| formula | symmetry | method | remark | result | experiment |
|---|---|---|---|---|---|
| Ba2Zn(PO4)2 | P2_1/c, No. 14 | DFT (r2SCAN) | - | computed minimum direct energy gap 5.17 eV | - |
| double perovskite Ca2FeWO6 | P2_1/c, No. 14 | r²SCANh | - | computed minimum direct energy gap 1.58 eV; computed E_g (with SOC) 1.40 eV; calculated density 5.93 g/cm3; decomposition energy ΔE_d (compound minus competing phases) 1 meV/atom | - |
| AlGeTe | R-3m, No. 166 | hybrid DFT (HSE06) | - | computed minimum direct energy gap 1.45 eV; computed E_g (with SOC) 1.38 eV; calculated density 4.20 g/cm3; decomposition energy ΔE_d (compound minus competing phases) -30 meV/atom | - |
| Mg2AsN3 | Cmc21 | hybrid DFT (HSE06) | - | computed minimum direct energy gap 4.22 eV; computed E_g (with SOC) 4.10 eV | - |
| Zr5Ti7O24 | Pc, No. 7 | DFT (r2SCAN) | - | computed minimum direct energy gap 3.58 eV | - |
| SbAs3Se6 | P21/m | hybrid DFT (HSE06) | - | computed minimum direct energy gap 1.08 eV | - |
| Ba2Sc2O5 | Ima2, No. 46 | hybrid DFT (HSE06) | - | computed minimum direct energy gap 4.18 eV | - |
| ordered Mg0.5Hg0.5Te | I-42d, No. 122 | hybrid DFT (HSE06) | - | computed minimum direct energy gap 1.61 eV; computed E_g (with SOC) 1.33 eV | - |
| LiCaAsO4 | Cmcm, No. 63 | hybrid DFT (HSE06) | - | computed minimum direct energy gap 5.60 eV | - |
| tetragonal perovskite TiSnO3 | - | hybrid DFT (HSE06) | - | computed minimum direct energy gap 3.32 eV; computed E_g (with SOC) 2.13 eV | TiSnO3 (R-3): band gap = 1.82 eV (powder, diffuse reflectance) |
| Na2RuONBr5 | Pnma, No. 62 | hybrid DFT (HSE06) | - | computed minimum direct energy gap 3.11 eV | - |
| Zn2GaPN4 | Pmn2_1, No. 31 | hybrid DFT (HSE06) | - | computed minimum direct energy gap 3.70 eV; computed E_g (with SOC) 3.70 eV | - |
| CdSc2Se4 | Fd-3m, No. 227 | hybrid DFT (HSE06) | - | computed minimum direct energy gap 1.35 eV | - |
| Ge2As2Te5 | P-3m1, No. 164 | hybrid DFT (HSE06) | - | computed minimum direct energy gap 0.37 eV | - |
| clinopyroxene MgGeO3 | - | hybrid DFT (HSE06) | - | computed minimum direct energy gap 4.73 eV | MgGeO3 (Pbca): optical gap = 5.68 eV (polycrystal, 295 K, diffuse reflectance) |
| LaCu7O12 | Im-3, No. 204 | hybrid DFT (HSE06) | - | computed minimum direct energy gap 1.96 eV; calculated density 6.69 g/cm3; decomposition energy ΔE_d (compound minus competing phases) 203 meV/atom | - |
| Pb2ZrTiO6 | P4mm | hybrid DFT (HSE06) | - | computed minimum direct energy gap 3.94 eV; computed E_g (with SOC) 3.19 eV | - |
| SrPbCl2F2 | P4mm, No. 99 | hybrid DFT (HSE06) | - | computed minimum direct energy gap 5.30 eV; computed E_g (with SOC) 4.77 eV; calculated density 5.49 g/cm3; decomposition energy ΔE_d (compound minus competing phases) 26 meV/atom | - |
| Ruddlesden-Popper Ba3Zr2S7 | I4/mmm, No. 139 | hybrid DFT (HSE06) | - | computed minimum direct energy gap 1.57 eV; computed E_g (with SOC) 1.24 eV | Ba3Zr2S7 (P42/mnm): band gap = 1.28 eV (single crystal, 295 K, photoluminescence peak) |
| Ba6Hf5S16 | I4/mmm, No. 139 | hybrid DFT (HSE06) | - | computed minimum direct energy gap 1.75 eV; computed E_g (with SOC) 1.32 eV | - |
| Ag2SiP2 | I-42d, No. 122 | hybrid DFT (HSE06) | - | computed minimum direct energy gap 1.13 eV; calculated density 5.38 g/cm3; decomposition energy ΔE_d (compound minus competing phases) 217 meV/atom | - |
| La3BiSe6 | Cmc2_1, No. 36 | hybrid DFT (HSE06) | - | computed minimum direct energy gap 2.04 eV; computed E_g (with SOC) 1.70 eV | - |
| omeiite (OsAs2) | - | hybrid DFT (HSE06) | - | computed minimum direct energy gap 1.61 eV; computed E_g (with SOC) 1.21 eV | band gap = 0.9 eV (C18) |
| YB3O6 | C2, No. 5 | hybrid DFT (HSE06) | - | computed minimum direct energy gap 6.90 eV | - |
| Ag2GeSeS2 | Cmc2_1, No. 36 | DFT (r2SCAN) | - | computed minimum direct energy gap 0.85 eV | - |
| orthorhombic perovskite NdScO3 | - | hybrid DFT (HSE06) | 4f levels left out | computed minimum direct energy gap 6.15 eV | NdScO3 (Pnma): band gap = 5.52 eV (film, ellipsometry) |
| MgNb2O6 | P42/mnm | hybrid DFT (HSE06) | - | computed minimum direct energy gap 3.65 eV | MgNb2O6 (Pbcn): optical gap = 4.2 eV (single crystal, 15 K, optical absorption edge) |
| Sr5Ga6O14 | Cmc21 | hybrid DFT (HSE06) | - | computed minimum direct energy gap 4.73 eV; computed E_g (with SOC) 4.73 eV; calculated density 4.83 g/cm3; decomposition energy ΔE_d (compound minus competing phases) 9 meV/atom | - |
| BaCdS2 | Pnma, No. 62 | DFT (r2SCAN) | - | computed minimum direct energy gap 2.27 eV | - |
| NaAlTe2 | I4/mcm, No. 140 | hybrid DFT (HSE06) | - | computed minimum direct energy gap 2.03 eV; computed E_g (with SOC) 1.92 eV | - |
| InGa2Te3 | C2/m, No. 12 | hybrid DFT (HSE06) | - | computed minimum direct energy gap 1.63 eV; computed E_g (with SOC) 1.54 eV | - |
| NaLiS | P4/nmm | hybrid DFT (HSE06) | - | computed minimum direct energy gap 4.21 eV | - |